Simulation summary

Task: estimate the PBE result for MnRhAsBi in P3m1.
Answer: average DOS within approximately ±0.2 eV of the Fermi level 0.576 states/eV per atom, mean carrier speed at the Fermi energy 4.415 10⁵ m/s, spin polarization P close to the Fermi level 7.95 % and largest single-site spin moment (m<sub>max</sub>) 3.688 Bohr magnetons

Q: What does RPBE give for FeCo2Pt2 in I4/mmm?
A: The average DOS within approximately ±0.2 eV of the Fermi level is 0.866 states/eV per atom, the spin polarization P close to the Fermi level is -56.79 % and the largest single-site spin moment (m<sub>max</sub>) is 2.810 Bohr magnetons.

Task: estimate the PBE result for AuAlSbCl in R3m (at 1.5 GPa).
Answer: lattice parameter along the a axis 4.048 angstrom, cell length c 20.46 angstrom, D<sub>calc</sub> 6.541 g/cm3, nearest-neighbor distance averaged over all atoms 2.735 angstrom and average Al-site bond length (9 nearest neighbors) 3.122 angstrom

Q: What does PET-OMat-S (machine-learned potential) give for Ta<sub>3</sub>Mn<sub>3</sub>Sb<sub>2</sub> in Pmm2 (-1.2% biaxial strain in the (010) plane)?
A: The elastic strain energy is 3.990 meV atom⁻¹ and the mean in-plane stress (negative in compression) is -3.138 GPa.

Task: estimate the HSE06@PBE result for KYS<sub>2</sub> in R-3m.
Answer: calculated band-gap energy 3.45 eV
Experiment gives KYS2 (R-3m) a band gap of 4.01 eV (doped, band edge in photoluminescence excitation).

Q: What does PBE give for RbC8 in P6/mmm (-3% biaxial strain in the (0001) plane) (remark: doubtful)?
A: The average DOS within approximately ±0.2 eV of the Fermi level is 0.213 states/eV per atom.

Task: estimate the optB88-vdW result for Hf<sub>2</sub>Au in I4/mmm (+1.5% biaxial strain in the (001) plane).
Answer: volume 20.7 Å^3/atom
Measurements on unstrained Hf2Au (I4/mmm) find a volume of 20.19 Å³/atom (diffraction).

Task: estimate the PBEsol result for ScInAl<sub>2</sub>O<sub>6</sub> in P-3m1.
Answer: orientationally averaged effective hole mass (harmonic average) 1.540 m_0

Task: estimate the PBEsol result for ordered Hf<sub>0.5</sub>Zr<sub>0.5</sub>O<sub>2</sub> in P-4m2 (+0.8% biaxial strain in the (110) plane).
Answer: lowest Γ-point phonon frequency excluding acoustic modes (imaginary reported as negative) 80.14 cm-1 and average ε<sub>∞</sub> 5.348

Q: What does r²SCAN give for a sheet of H<sub>2</sub>FeO<sub>2</sub> (-1% biaxial strain in its plane)?
A: The lowest Γ-point phonon frequency excluding acoustic modes (imaginary reported as negative) is 234.6 cm-1.

Task: estimate the PBE result for MgZn5S6 in Cm (+1% uniaxial strain along [001]).
Answer: volume 20.7 Å^3/atom

Q: What does PET-OMAD-S (machine-learned potential) give for Pb2ZrSnO6 in Pmm2 (+1.2% biaxial strain in the (010) plane)?
A: The volume is 14.3 Å^3/atom.